Computed values

formula & symmetry & case & theory & remark & result & lab value \\
\hline
ordered Mg$_{0.5}$Zn$_{0.5}$S$_{0.5}$Se$_{0.5}$ & P3m1, no. 156 & +1% biaxial strain in the (0001) plane & DFT-PBE & - & strain energy per atom 1.296 meV per atom; mean in-plane stress σ$_∥$ (positive = tensile) 0.964 GPa & - \\
beta-CoAl & - & -2% biaxial strain in the (001) plane & EAM (force field) & without LO-TO splitting & ω$_{max}$(Γ) 282 cm^-1 & - \\
LiAsCr4O8 & I-4m2 & -0.5% biaxial strain in the (001) plane & DFT-PBEsol & - & average volume per atom 10.4 Å^3/atom & - \\
TiSiS$_2$ & Pmm2, no. 25 & - & rev-vdW-DF2 & - & formation enthalpy -0.76 eV atom⁻¹ & - \\
ordered GaTe$_{0.25}$Se$_{0.25}$S$_{0.5}$ & - & nanosheet, +1% biaxial strain in its plane & DFT-PBEsol & - & CBM effective mass 0.19 m_0 & - \\
Si$_2$CO$_6$ & C2, no. 5 & at 2.5 GPa & DFT-PBEsol & - & average volume per atom 10.1 Å^3/atom & - \\
ZrMo$_2$O$_8$ & P$\bar{3}$m1, no. 164 & +1.5% biaxial strain in the (0001) plane & PBE+D3(BJ) & without LO-TO splitting & ω$_{max}$(Γ) 974 cm^-1 & - \\
GaBi & F-43m & on the lattice of GaSb & DFT-PBEsol & - & K$_0$ 67 GPa & - \\
Cd$_3$Mg$_3$SSe$_5$ & P3m1, no. 156 & - & PET-OMAD-S (machine-learned potential) & - & stiffness matrix element C44 12.03 GPa; Poisson's ratio ν$_H$ in the Hill approximation 0.376; longitudinal acoustic velocity (polycrystalline average) 3.938 km s⁻¹; isotropic aggregate V$_S$ 1.755 km s⁻¹; θ$_D$^el 197.6 K & - \\
B2 RhAl & - & at 12 GPa & PET-OMAD-S (machine-learned potential) & - & average volume per atom 12.4 Å^3/atom & - \\
Co$_3$Cu$_3$Sn$_2$ & Pmm2, no. 25 & +2.4% uniaxial strain along [100] & DFT-PBEsol & - & average volume per atom 13.1 Å^3/atom & - \\
Co$_3$Ni$_4$Ge$_4$ & P3m1, no. 156 & -0.5% biaxial strain in the (11-20) plane & DFT (LDA) & - & DOS within ~0.4 eV of E$_F$ 0.834 states/eV per atom & - \\
RuAl$_2$ & I4/mmm, no. 139 & +1% biaxial strain in the (001) plane & optB88-vdW & - & average volume per atom 14.5 Å^3/atom & - \\
Ba2ZrTiO6 & Pmm2 & +1.5% uniaxial strain along [001] & PET-MAD-S 1.6 (machine-learned potential) & - & average volume per atom 14.1 Å^3/atom & - \\
Ge$_9$C & Cm, no. 8 & -1.5% biaxial strain in the (010) plane & DFT-PBEsol & - & computed electronic band gap 0.00 eV & - \\
BiSbI6 & - & sheet, +2% uniaxial strain along a shortest lattice vector & DFT-PBE & - & average nearest-neighbour interatomic distance 3.070 Å; height difference Δz between the highest and lowest atoms 3.609 Å; shortest I–X distance (X in the first shell) 3.059 Å; d$_{max}$ from I to its first coordination shell 3.125 Å; transverse in-plane strain ε$_{trans}$ -0.655 % & - \\
Cs2Pt3S2Se2 & Fmm2 & +3% uniaxial strain along [100], other dimensions held & DFT (LDA) & doubtful & CBM effective mass 0.95 m_0 & - \\
PbLaAl$_2$O$_6$ & R32, no. 155 & - & DFT-PBEsol & - & formation enthalpy -2.66 eV atom⁻¹ & - \\
Sr$_3$ZrTiRuO$_9$ & P3m1, no. 156 & -2.4% uniaxial strain along [0001], other dimensions held & MACE-MPA-0 (machine-learned potential) & - & strain energy per atom 5.620 meV per atom; stress along the uniaxial loading direction (positive for tension) -5.846 GPa & - \\
In$_3$GaAl$_2$Sb$_6$ & Cm, no. 8 & - & DFT (LDA) & - & average volume per atom 31.2 Å^3/atom & - \\
Pt$_2$NiZn & C2/m, no. 12 & - & DFT (LDA) & without LO-TO splitting & ω$_{max}$(Γ) 263 cm^-1 & - \\
layered perovskite K$_2$MnF$_4$ & - & +1% biaxial strain in the (001) plane & DFT-HSE06 & - & computed electronic band gap 4.71 eV & - \\
MnO2 & P42nm & -0.5% uniaxial strain along [110] & PET-OMat-S (machine-learned potential) & - & average volume per atom 9.7 Å^3/atom & unstrained MnO2 (P42/mnm): volume = 9.26 Å³/atom (diffraction) \\
Mg4Zn3O7 & R-3m & +3% uniaxial strain along [1-100], other dimensions held & DFT-r2SCAN & - & CBM effective mass 0.37 m_0 & - \\